Simulation summary

Q: What does PBE0 give for Fe2O(AsO4) (space group C2/c)?
A: The total magnetic moment per atom is 0.00 Bohr magnetons per atom.

Task: estimate the r2SCAN meta-GGA result for Mn2CuBe3 (space group P63/mmc).
Answer: largest atomic magnetic moment 3.30 μ_B, J_s 0.00 T, spin polarization ratio at the Fermi energy (absolute value) 0.0 % and lowest energy among non-FM spin configurations, referenced to FM -145 meV per magnetic atom

Q: What does r2SCAN meta-GGA give for Sn6SiO8 (space group P63mc)?
A: The crystal density is 5.24 g/cc, the decomposition energy (negative if stable) is 45 meV per atom and the E_coh is 4.81 eV per atom.

Q: What does r2SCAN meta-GGA give for NaUOsO6 (space group P21)?
A: The lowest energy among non-FM spin configurations, referenced to FM is -90 meV per magnetic atom.

Q: What does r2SCAN meta-GGA give for Ga8O11 (space group P21/m)?
A: The total magnetic moment per atom is 0.00 Bohr magnetons per atom.

Task: estimate the r²SCAN+rVV10 result for BaAg4TeSe2 (space group Cmcm).
Answer: total magnetic moment per atom 0.00 Bohr magnetons per atom

Q: What does r²SCAN+rVV10 give for Ba3PbBr8 (space group Pm-3m)?
A: The calculated smallest direct band-gap energy E_g,dir is 3.86 eV.

Task: estimate the r²SCAN+rVV10 result for NaF2 (space group C2/m).
Answer: formation energy -2.01 eV per atom

Q: What does r²SCAN+U give for Cs2KMoF6 (space group Fm-3m)?
A: The crystal density is 4.36 g/cc and the decomposition energy (negative if stable) is -73 meV per atom.
When it is measured, the density is 4.32 g/cm³ (elpasolite, powder).

Q: What does r2SCAN meta-GGA give for TcNi6Ga (space group P4/mmm)?
A: The V/N is 11.2 Å3/atom.

Q: What does r2SCAN meta-GGA give for Ca3Mn2As2F4 (space group I4/mmm)?
A: The largest atomic magnetic moment is 3.79 μ_B, the J_s is 0.00 T and the lowest energy among non-FM spin configurations, referenced to FM is -534 meV per magnetic atom.

Q: What does r²SCAN+rVV10 give for Cd4MnSe5 (space group I-4)?
A: The spin polarisation of the current along its most favourable direction is 0.0 %, the maximum altermagnetic splitting ΔE_max is 0.00 eV and the mean altermagnetic band splitting is 0.000 eV.

Q: What does r²SCAN+rVV10 give for TlPb2Te4 (space group P-3m1)?
A: The formation energy is -0.32 eV per atom.

Q: What does r2SCAN meta-GGA give for Re4CoIr (space group Amm2)?
A: The bulk modulus B_0 is 360 GPa.

Q: What does r2SCAN meta-GGA give for RaMn2Bi2 (space group P-3m1)?
A: The calculated smallest direct band-gap energy E_g,dir is 0.48 eV.

Task: estimate the LAK result for SrCa2P2 (space group P-3m1).
Answer: V/N 28.9 Å3/atom

Task: estimate the r2SCAN meta-GGA result for MgNi2O4 (space group Imma).
Answer: maximum altermagnetic splitting ΔE_max 0.28 eV, mean altermagnetic band splitting 0.063 eV and energy of the lowest non-altermagnetic order relative to the lowest altermagnetic order 44.4 meV per magnetic atom

Q: What does r2SCAN meta-GGA give for Zr5Pb3Sn (space group P63/mcm)?
A: The crystal density is 9.57 g/cc, the decomposition energy (negative if stable) is -6 meV per atom, the E_coh is 4.92 eV per atom and the density of states at the Fermi energy is 0.50 per eV per atom.

Task: estimate the r²SCAN+rVV10 result for FeC7I2 (space group P2).
Answer: crystal density 3.51 g/cc, decomposition energy (negative if stable) 45 meV per atom, E_coh 6.24 eV per atom and density of states at the Fermi energy 0.02 per eV per atom

Task: estimate the DD-r²SCANH with spin-orbit coupling result for rhombohedral cesium lead trifluoride.
Answer: calculated bandgap 5.50 eV

Q: What does DFT (PBE) give for Ni2Mn3O8 (space group P-1)?
A: The formation energy is -1.40 eV per atom.

Task: estimate the r2SCAN meta-GGA result for Li2SiS3 (space group P42/mnm).
Answer: formation energy -1.20 eV per atom

Q: What does r²SCAN+rVV10 give for Tl6Au5Te6 (space group P-1)?
A: The formation energy is -0.19 eV per atom.

Task: estimate the DFT (PBE) result for CaCd2Sb2 (space group P-3m1).
Answer: V/N 29.5 Å3/atom
Experimentally, it has a volume of 28.44 Å³/atom (diffraction).

Q: What does r2SCAN meta-GGA give for Ba2FeSnO6 (space group P4/mmm)?
A: The V/N is 13.2 Å3/atom.

Task: estimate the r²SCAN+rVV10 result for Cd2SiO4 (space group Fddd).
Answer: bulk modulus B_0 135 GPa
In the lab, it shows a bulk modulus of 119.5 GPa (by diffraction, on a single crystal).

Q: What does DFT (PBE) give for Ti7N8 (space group Fm-3m)?
A: The crystal density is 4.96 g/cc, the decomposition energy (negative if stable) is 10 meV per atom, the E_coh is 6.87 eV per atom and the density of states at the Fermi energy is 0.35 per eV per atom.

Q: What does r2SCAN meta-GGA give for Li2TaN2 (space group P-3m1)?
A: The V/N is 9.2 Å3/atom.

Q: What does DFT (PBE) give for Heusler Ni2MnIn?
A: The total magnetic moment per atom is 1.07 Bohr magnetons per atom.
Measurements on it find a saturation moment per atom of 1.1 μB (powder, ground-state spontaneous magnetisation).

Task: estimate the r²SCAN+rVV10 result for elpasolite caesium sodium bismuth chloride.
Answer: total magnetic moment per atom 0.00 Bohr magnetons per atom

Q: What does r²SCAN+U give for CaSnF6 (space group R-3)?
A: The V/N is 17.1 Å3/atom.

Task: estimate the r2SCAN meta-GGA result for Ti2SeS2 (space group Immm).
Answer: crystal density 4.28 g/cc, decomposition energy (negative if stable) 94 meV per atom, E_coh 5.02 eV per atom and density of states at the Fermi energy 0.58 per eV per atom